Y5InGe2 in I4/mcm, #140 by r²SCAN => V/N 26.7 A^3/atom
BaEr4Si5O17 in P21/m by r²SCAN => V/N 13.1 A^3/atom
LiAcCu2Sb2 in P-3m1, #164 by r²SCAN => V/N 22.0 A^3/atom
NH4AlF4 in P42/mbc, #135 by r2SCAN+rVV10 => V/N 7.9 A^3/atom [observed: volume 8.12 Å³/atom (diffraction)]